formula & space group & system & method & cell volume per atom [Å^3/atom] & experiment \\
\hline
NiPt2Sc & I4/mmm & - & PET-OMat-S (machine-learned potential) & 15.3 & - \\
B-Ta2O5 & C2/c & -1% biaxial strain in the (100) plane & GGA-PBEsol & 11.8 & unstrained Ta2O5 (Pmmm): volume 12.73 Å³/atom (diffraction) \\
Al3AsBP3 & P3m1 & - & PBEsol+D3 & 18.8 & - \\
alpha-yttrium pyrosilicate & - & uniaxially strained by -0.5% along [001] & r²SCAN & 11.9 & unstrained Y2Si2O7 (P-1): volume 11.89 Å³/atom (diffraction) \\